| Formula | Symmetry | Case | Method | Remark | Result | observed |
|---|---|---|---|---|---|---|
| BGa4InP6 | P3m1 | Sn atom occupying a P lattice site (SnP) (site 5 of 6), sublattice concentration 1/24 | PET-OMat-S (machine-learned potential) | - | substitution energy 2.28 eV | - |
| Se2SnTe2Ti | P2/m | 2D slab, 2L | r2SCAN-L | - | workfunction 5.36 eV | - |
| KCuFCl2 | I4/mcm | (100) surface, 13.9 Å film | SevenNet-l3i5 (machine-learned potential) | - | surface formation energy 0.12 J m⁻² | - |
| (1 1 0) N5NbY4 surface | I4 | d_slab = 15.8 Å | GGA-PBEsol | - | density of states within about 0.2 eV of the Fermi energy 0.353 states/eV per atom | - |
| CaIrLaSr2 | P4/mmm | neutral vacancy on the Ir sublattice (VIr), 30-atom supercell, elemental reference states | MS-PBEl | doubtful: it includes the strain energy of another functional's geometry | energy of formation 0.67 eV | - |
| BaGe2YZn2 | - | (11-20)-cut slab, thickness: approx. 8 Å, indexing: ordered cell, substitution: Hg for outermost Zn | GGA-PBEsol | - | workfunction 3.84 eV | - |
| (0 1 0) AsCa2NZn surface | P2_1/m | d_slab = 5.7 Å | HSE | - | calculated band gap 1.59 eV | - |
| (1 1 0) Al2IrRh surface | Fm-3m | d_slab = 4.2 Å | sX-LDA | - | calculated band gap 0.00 eV | - |
| Sb2SnZn | I-42d | vanadium atom occupying a Sn lattice site, x_V = 10% | HSE | doubtful: the cells may be in different spin or electronic states, so their differences needn't come from the stated change | calculated largest gap near EF 0.550 eV | undoped Sb2SnZn (I-42d): band gap 0.4 eV |
| KSnH | Ama2 | (100) surface, 7.0 Å film | GGA-PBEsol | - | valence band maximum below the vacuum level 2.59 eV | - |
| Sn5Ge7 | P3 | Bi substituting for Sn (next to 1 Ge and 3 Sn), 1 in 15 | HSE12s | - | density of states within about 0.4 eV of the Fermi energy 0.167 states/eV per atom | - |
| (10-10) Ga3Rh2Ru surface | P-3m1 | d_slab = 7.3 Å | HSE | - | workfunction 4.43 eV | - |
| Al2O4Zn spinel | - | Pt atom occupying a Zn lattice site (PtZn), sublattice concentration 1/4 | r2SCAN+rVV10 | doubtful: it includes the strain energy of another functional's geometry | substitution energy 6.44 eV | - |
| (11-20) F6MnSr surface | R-3m | d_slab = 3.6 Å | PBEsol+U | - | valence band maximum below the vacuum level 8.66 eV | - |
| (1 1 0) Mg2SSe surface | I-42d | d_slab = 6.1 Å | r²SCAN | - | electron affinity χ 2.80 eV | - |
| Y2Pd3RhGe4 | C222 | Ni substituting for Pd (4-fold site), 1 in 9 | r2SCAN+rVV10 | - | density of states within about 0.4 eV of the Fermi energy 0.503 states/eV per atom | - |